First-principles data

At the optB88-vdW level, BaCaGa4P4 (space group P-3m1) shows a calculated band gap of 0.00 eV.

According to HSE06@PBE, HgSe3Zn2 (space group Imm2) has a calculated band gap of 1.30 eV.

At the PBE level, the (010) surface of Zr4CN3 (space group C2/m) (8.0 Å film) shows a calculated band gap of 0.00 eV.

At the HSE06@PBE level, a (11-20)-oriented ordered AlAs0.5P0.5 surface (space group P3m1) (5.9 Å film) shows a calculated band gap of 1.80 eV.

According to LAK, Ag2PdO2 (space group Immm) has a calculated band gap of 0.42 eV.

According to PBE, the (100) surface of NiSb2 (space group Pnnm) (7.8 Å film) has a calculated band gap of 0.00 eV.

At the PBEsol level, a (11-20)-oriented S2SnTa surface (space group P63/mmc) (8.2 Å film) shows a calculated band gap of 0.00 eV. Measurements on bulk S2SnTa (P63/mmc) find a band gap of 0 eV (a metal, no gap).

According to PBEsol, a sheet of AsCdO3 has a calculated band gap of 1.13 eV.

At the PBE level, CoGeNiSi (space group Pmc21) shows a calculated band gap of 0.00 eV.

At the HSE06 level, ordered Sn0.5Si0.5O2 (space group Cmmm) shows a calculated band gap of 4.10 eV.

At the HSE06@PBE level, zinc blende Si0.5Ge0.5 (space group F-43m) shows a calculated band gap of 1.09 eV. As measured, Si0.5Ge0.5 (alloy, amorphous) has an optical gap of 1.43 eV (film, hydrogenated a-Si,Ge:H, about 50 at.% Ge, magnetron sputtered, Tauc plot).

According to r²SCAN, the (10-10) surface of MnBi (space group P63/mmc) (7.3 Å film) has a calculated band gap of 0.00 eV. Measurements on bulk MnBi (low-temperature phase, NiAs type, P63/mmc) find a band gap of 0 eV (metallic, no gap).

According to MS2, the (100) face of LuNi2B2C (lutetium nickel borocarbide) (space group I4/mmm) (5.1 Å film) has a calculated band gap of 0.00 eV. Experiment gives bulk LuNi2B2C (I4/mmm) a band gap of 0 eV (a metal, no gap).

At the HSE06 level, AlGaNP (space group Pmn21) shows a calculated band gap of 0.53 eV.

At the r²SCAN level, the (11-20) surface of MgSnN2 (space group R3m) (6.7 Å film) shows a calculated band gap of 0.69 eV. In experiments on bulk MgSnN2 (alloy, Fm-3m), the band gap is 2.3 eV.

According to rev-vdW-DF2, the (11-20) surface of InAlPAs (space group P3m1) (8.2 Å film) has a calculated band gap of 1.44 eV.

At the HSE06 level, a sheet of CrBr3 (chromium(III) bromide) (space group R-3) (1 layer) shows a calculated band gap of 2.96 eV. When bulk CrBr3 (R-3) is measured, the optical gap is 1.48 eV (1.6 K, photoluminescence).

At the HSE06 level, a (11-20)-oriented CCaFKO3 surface (space group P-6m2) (12.9 Å film) shows a calculated band gap of 5.51 eV.

At the LDA level, a (100)-oriented ordered AlAs0.5Sb0.5 surface (space group P-4m2) (19.1 Å film) shows a calculated band gap of 0.60 eV.

At the HSE06@PBE level, a (100)-oriented Ga2InN3 surface (space group Cmc21) (5.0 Å film) shows a calculated band gap of 2.24 eV.

According to HSE06@PBE, Ba2H3NSe6 (space group P-62m) has a calculated band gap of 0.80 eV.

According to AM05, the (11-20) face of InN (indium(III) nitride) (9.0 Å film) has a calculated band gap of 0.39 eV. Experiment gives bulk InN (wurtzite, P63mc) a band gap of 0.7 eV (298 K, approximate).

At the optB88-vdW level, ordered Hf0.25Ti0.75Si (space group Pmmm) shows a calculated band gap of 0.00 eV.

According to r²SCAN, Cd5Mg2O8Zn (space group Pm) has a calculated band gap of 0.63 eV.

According to PBE, GeHf2O8Sn (space group Imm2) has a calculated band gap of 2.04 eV.

According to LDA, a (0001)-oriented A-type yttrium(III) oxide surface (11.6 Å film) has a calculated band gap of 4.16 eV. When bulk Y2O3 (Ia-3) is measured, the band gap is 5.6 eV (approximate value).

At the LDA+SOC level, a (100)-oriented Ge3LaRh surface (space group I4mm) (8.8 Å film) shows a calculated band gap of 0.00 eV. Measurements on bulk Ge3LaRh (I4mm) find a band gap of 0 eV (a metal, no gap).

According to PBE, a (110)-oriented monoclinic trinickel tetraselenide surface (10.4 Å film) has a calculated band gap of 0.00 eV. As measured, bulk Ni3Se4 (C2/m) has a band gap of 0 eV (metallic, no gap).

According to r²SCAN, the (001) face of Cu (copper) (7.3 Å film) has a calculated band gap of 0.00 eV. When bulk Cu (Fm-3m) is measured, the band gap is 0 eV (a metal, no gap).

At the GLLB-SC level, a (110)-oriented beta-trilithium antimonide surface (6.9 Å film) shows a calculated band gap of 1.71 eV. When bulk Li3Sb (β, Fm-3m) is measured, the band gap is 1.25 eV.

According to HSE06, a sheet of GaInSeTe (space group P3m1) (1 layer) has a calculated band gap of 2.52 eV.

At the B3LYP level, CsRbCl2 (space group P4/mmm) shows a calculated band gap of 6.76 eV.